{"formula": "SnSi3O8", "sg": "Immm", "case": "-2% biaxial strain in the (001) plane", "xc": "PBEsol", "calculated band gap [eV]": 3.72}
{"formula": "AgCrSe2", "sg": "R3m", "case": "+1% biaxial strain parallel to (0001), zero out-of-plane strain", "xc": "PBE0", "calculated band gap [eV]": 1.55, "measured": "unstrained AgCrSe2 (ordered layered phase, R3m): band gap = 0.5 eV (single crystal, optical conductivity from reflectivity)"}
{"formula": "GeSiO4", "sg": "P2", "xc": "HSE06@PBE", "calculated band gap [eV]": 6.29}
{"formula": "Mg2GeSiO6", "sg": "R3", "xc": "PBEsol", "calculated band gap [eV]": 4.22}
{"formula": "LaYAl2O6", "sg": "R32", "case": "-0.75% biaxial strain in the (10-10) plane", "xc": "PBE0@PBE", "calculated band gap [eV]": 7.35}
{"formula": "NaAsTe2", "sg": "P4/mbm", "xc": "r2SCAN", "calculated band gap [eV]": 0.00}
{"formula": "Pb2TiSnO6", "sg": "P4/mmm", "xc": "PBE", "calculated band gap [eV]": 2.17}
{"formula": "Mg2SiO4", "sg": "Fd-3m", "xc": "HSE06+D3(BJ)", "calculated band gap [eV]": 6.62, "measured": "Mg2SiO4 (forsterite, Pnma): band gap = 7.8 eV"}
{"formula": "Ba2ZrTiO6", "sg": "P4/mmm", "xc": "HSE06", "calculated band gap [eV]": 3.12, "measured": "Ba2ZrTiO6 (alloy, Pm-3m): band gap = 3.3 eV (diffuse reflectance)"}
{"formula": "BiSbSeTe2", "sg": "R3m", "case": "+3.6% biaxial strain parallel to (0001), zero out-of-plane strain", "xc": "PBE0@PBE", "remark": "doubtful: the step to a band edge, which was taken from another method's bands, may not hold here", "calculated band gap [eV]": 0.24}
{"formula": "rutile TiO2", "sg": "P42/mnm", "case": "at p = 6 GPa", "xc": "LDA", "calculated band gap [eV]": 1.79, "measured": "TiO2 (rutile, P42/mnm) at ambient pressure: band gap = 3.0 eV (direct)"}
{"formula": "MgSnO3", "sg": "R32", "case": "-1.2% uniaxial strain parallel to [11-20]", "xc": "HSE06@PBE", "calculated band gap [eV]": 3.98, "measured": "MgSnO3 (phase not stated): optical gap = 3.38 eV (film, direct allowed, spray-deposited from 1:1 Mg:Sn solution, annealed at 500 C, Tauc plot)"}